Within DFT (r2SCAN), InAl<sub>4</sub>P<sub>5</sub> (space group I-4) is found to have a volume of 21 Å^3/atom.
Within hybrid DFT (HSE06), YScAg2 (space group P4/mmm) (on the lattice of YScCu2) is found to have a computed electronic band gap of 0.0 eV.
Mg<sub>2</sub>In<sub>3</sub>GaO<sub>8</sub> (space group R-3m) (-1.2% biaxial strain in the (11-20) plane) was studied in DFT-PBEsol, where its volume equals 12 Å^3/atom.
Within MACE-MPA-0 (machine-learned potential), BaCa<sub>5</sub>HfO<sub>8</sub> (space group Immm) is found to have a transverse wave speed c<sub>T</sub> in a polycrystalline solid of 3.577 km/s and a Debye characteristic temperature from elastic data of 469.6 K.
MgCuZnCdSe<sub>4</sub> (space group I-4) (at 4 GPa) was studied in DFT-PBEsol (remark: without LO-TO splitting), where its top zone-centre optical mode equals 308 cm-1.
Within SevenNet-l3i5 (machine-learned potential), CdZnSn<sub>2</sub>Sb<sub>4</sub> (space group I-4) is found to have an elastic stiffness c44 of 11.34 GPa, a Voigt-Reuss-Hill Poisson ratio ν<sub>VRH</sub> of 0.386, a speed of sound (longitudinal, polycrystalline) of 3.055 km/s, a transverse wave speed c<sub>T</sub> in a polycrystalline solid of 1.319 km/s and a Debye characteristic temperature from elastic data of 136.3 K.
Within hybrid DFT (HSE06), IrPtNiAl<sub>3</sub> (space group P4mm) is found to have a D(E) averaged from about 0.2 eV below to about 0.2 eV above E<sub>F</sub> of 0.209 states/eV per atom.
HfTi<sub>2</sub>GeO<sub>8</sub> (space group C2/m) was studied in DFT-PBEsol, where its E<sub>f</sub> equals -2.9 eV per atom.
InGaAlP<sub>2</sub>As (space group Cm) was studied in DFT (r2SCAN), where its mean Ga–neighbor distance (4 nearest neighbors) equals 2.419 Å and its mean In–neighbor distance (4 nearest neighbors) equals 2.555 Å.
blue gold (AuIn<sub>2</sub>) (+1.6% uniaxial strain along [111]) was studied in AM05, where its volume equals 24 Å^3/atom. As measured, unstrained AuIn2 (Fm-3m) has a volume of 22.91 Å³/atom (diffraction).
Hf<sub>2</sub>TaNbS<sub>4</sub>Se<sub>4</sub> (space group C2/m) was studied in vdW-DF, where its computed electronic band gap equals 0.0 eV.
CuPbAsO<sub>4</sub> (space group P-1) (-0.75% biaxial strain in the (001) plane) was studied in DFT-PBEsol, where its strain energy per atom equals 0.529 meV/atom and its average in-plane stress (tensile positive) equals -0.648 GPa.